{"compound": "PdAlO2", "space_group": "R-3m", "method": "DFT-HSE06", "bulk modulus K [GPa]": 209}
{"compound": "zircon-type ScVO4", "method": "HISS", "calculated band gap [eV]": 5.06, "observed": "optical gap = 3.49 eV (77 K, lowest band of the luminescence excitation spectrum)"}